## HoCdMnScO6 (P-1)
r2SCAN+U results
mean atomic volume: 11 Å3/atom

## LiFeGe (P21/m)
r2SCAN results
mean atomic volume: 15 Å3/atom

## monoclinic Ta3CoB4 (C2/m, No. 12)
r2SCAN results
mean atomic volume: 10 Å3/atom

## monoclinic CaMg3Cd2Bi4 (P2/m, No. 10)
r2SCAN+rVV10 results
mean atomic volume: 29 Å3/atom

## rhombohedral MgTcO3 (R-3, No. 148)
r2SCAN results
mean atomic volume: 11 Å3/atom

## tetragonal Pd3Hg4 (P4/mmm, No. 123)
r2SCAN+rVV10 results
mean atomic volume: 19 Å3/atom

## tetragonal Mg9N2Te6 (P-4m2, No. 115)
r2SCAN+rVV10 results
mean atomic volume: 24 Å3/atom

## monoclinic BaSrGa2Se5 (C2/c, No. 15)
r2SCAN results
mean atomic volume: 29 Å3/atom

## Hf2Mn3Si (P63/mmc)
r2SCAN results
mean atomic volume: 15 Å3/atom

## Ru2InSb5 (P21/c)
r2SCAN+rVV10 results
mean atomic volume: 23 Å3/atom

## orthorhombic bismuth orthovanadate (BiVO4) (Ama2, No. 40)
r2SCAN results
mean atomic volume: 18 Å3/atom
expt.: BiVO4 (Pbcn): volume 13.46 Å³/atom (diffraction)

## rhombohedral magnesium silicon nitride (MgSiN2) (R-3m, No. 166)
PBEsol results
mean atomic volume: 8 Å3/atom

## trigonal CuPdTe3 (P-3m1, No. 164)
r2SCAN results
mean atomic volume: 25 Å3/atom

## trigonal PbGeI3 (P-3m1, No. 164)
r2SCAN+rVV10 results
mean atomic volume: 39 Å3/atom

## TiIn2Sn (P2/m)
r2SCAN results
mean atomic volume: 23 Å3/atom

## monoclinic Mn2CoB (C2/m, No. 12)
r2SCAN results
mean atomic volume: 11 Å3/atom

## CoWN2 (Cmcm)
r2SCAN results
mean atomic volume: 10 Å3/atom

## SiP2O7 (C2/c)
r2SCAN results
mean atomic volume: 10 Å3/atom
expt.: SiP2O7 (P21/c): volume 11.01 Å³/atom (diffraction)

## triclinic CoMoF7 (P-1, No. 2)
r2SCAN+U+rVV10 results
mean atomic volume: 13 Å3/atom

## orthorhombic Te10S2O11 (Pmn21, No. 31), no spin
r2SCAN+rVV10 results
mean atomic volume: 20 Å3/atom

## tetragonal Mn2Fe3NiGe2 (P-4m2, No. 115)
r2SCAN results
mean atomic volume: 12 Å3/atom

## tetragonal Sr2Al2TiO7 (P-421m, No. 113)
r2SCAN results
mean atomic volume: 14 Å3/atom

## orthorhombic CsIrZnH6 (Pnma, No. 62), no spin
r2SCAN results
mean atomic volume: 12 Å3/atom

## orthorhombic magnesium orthosilicate (Mg2SiO4) (Pbam, No. 55)
r2SCAN results
mean atomic volume: 9 Å3/atom
expt.: Mg2SiO4 (Pnma): volume 10.37 Å³/atom (diffraction)

## BiGaTiS5 (Pnma)
r2SCAN+rVV10 results
mean atomic volume: 23 Å3/atom

## triclinic GdZrO4 (P-1, No. 2)
r2SCAN results
mean atomic volume: 14 Å3/atom

## LaMn3AlN4 (P-4)
r2SCAN results
mean atomic volume: 12 Å3/atom

## triclinic Ba2PdMoTe4 (P1, No. 1)
r2SCAN results
mean atomic volume: 34 Å3/atom

## orthorhombic BiAlO3 (P212121, No. 19), no spin
r2SCAN results
mean atomic volume: 15 Å3/atom

## trigonal NaTcPO5 (P321, No. 150)
HSE06 results
mean atomic volume: 13 Å3/atom

## Nb3Si (Pnma), no spin
r2SCAN results
mean atomic volume: 17 Å3/atom
expt.: Nb3Si (Pm-3m): volume 18.79 Å³/atom (diffraction)

## β-diniobium nitride (P-31m, No. 162)
r2SCAN results
mean atomic volume: 13 Å3/atom